According to DFT (LDA), Tl3Ga3S3Te2Se (P31m) has a formation enthalpy of -0.28 eV per atom. According to RPA@r2SCAN, TiNi2In (Fm-3m) has a formation enthalpy of -0.38 eV per atom. Experiment gives it a formation enthalpy of -114 kJ/mol (by high-temperature direct reaction calorimetry). At the hybrid DFT (HSE06) level, Mn2CoIn (F-43m) (remark: not the ground state) shows a formation enthalpy of 0.04 eV per atom. According to DFT-PBEsol, MgGa5 (P-62m) has a formation enthalpy of -0.03 eV per atom. At the DFT-PBEsol level, Zn2SnTe2Se2 (P2) shows a formation enthalpy of -0.36 eV per atom. According to PET-OMat-S (machine-learned potential), Ti4C2SbTe (P-6m2) has a formation enthalpy of -0.74 eV per atom. At the AM05 level, B2ClBr5 (Pm) (remark: doubtful: it includes the strain energy of another functional's geometry) shows a formation enthalpy of -0.62 eV per atom. At the GAM level, TiRu2Ge (P4/mmm) shows a formation enthalpy of -0.77 eV per atom.